DFT results

r²SCAN+SOC run on Ni2GeS4 (Fd-3m, no. 227), +1.5% biaxial strain in the (001) plane finished: DOS near EF (about ±0.4 eV) = 0.701 states/eV per atom, energy difference ΔE with respect to the unstrained lattice = 1.417 meV per atom, mean in-plane normal stress in the tension-positive convention = 0.885 GPa
PBEsol+SOC run on Cu4Ti3 (I4/mmm, no. 139), -1.2% biaxial strain in the (001) plane finished: DOS near EF (about ±0.2 eV) = 0.520 states/eV per atom, maximum local spin moment = 0.297 μ_B, maximum on-site orbital magnetic moment (absolute value) = 0.003 μ_B [lab value: unstrained Cu4Ti3 (I4/mmm): ordered moment = 0.17 μB (single crystal, for Ti, 5 K, single-crystal neutron diffraction)]